DFT results

formula, space group, case, theory, remark, result, experiment
Pd2Zn3, R-3m, -, HSE06, -, density of states within about 0.2 eV of the Fermi level 0.153 states/eV per atom, -
ordered In₀.₅Al₀.₅P₀.₇₅Sb₀.₂₅, R3m, -1% biaxial strain parallel to (112̄0), evGW@r2SCAN, -, calculated band gap 1.5 eV, -
zinc telluride, -, +1.5% biaxial strain parallel to (111), PBEsol, without LO-TO splitting, highest zone-center phonon frequency 178 cm-1, unstrained ZnTe (F-43m): highest zone-centre phonon 176.8 cm⁻¹ (inelastic neutron scattering at room temperature)
Sr2RuInO6, Fm-3m, -, SCAN+rVV10, not the ground state, formation energy -2.3 eV/atom, -